Calculated properties

We ran DFT-r2SCAN on Al3BO6 [P31m] and found that its magnetic moment is 0.00 Bohr magnetons per atom. We ran PBEsol, Reuss's bound at 300 K on Ta6Ni16Si7 [Fm-3m] and found that its Reuss-averaged bulk modulus at 300 K (PBEsol) is 237.6 GPa. We ran DFT-r2SCAN on Th(SeO3)2 [Pnnm] and found that its mean atomic volume is 20.9 Å3/atom. When Li5SrMgN3 (lithium strontium magnesium nitride) [R3m] is calculated with DFT-r2SCAN, the calculated band gap is 2.30 eV. We ran DFT-r2SCAN on dilithium cuprate [Immm] and found that its maximum local magnetic moment is 0.64 Bohr magnetons, its μ_0M_s is 0.00 T and its E(lowest non-FM order) − E(FM) is -4 meV per magnetic atom. Experimentally, it has an ordered moment of 0.92 μB (for Cu, very low temperature) and a saturation moment per atom of 0.198 μB (single crystal, in a saturating field, 1.45 K, pulsed-field magnetization to 60 T). We ran DFT-r2SCAN on KPt2P (potassium platinum phosphide) [P4/nmm] and found that its magnetic moment is 0.00 Bohr magnetons per atom. We ran DFT-PBE on Li2PdTe (lithium palladium telluride) [P63/mmc] and found that its mean atomic volume is 19.0 Å3/atom. We ran r2SCAN+U on V4NF5 [C2] and found that its ρ is 4.26 g/cm3 and its ΔE vs. competing phases is 334 meV atom⁻¹.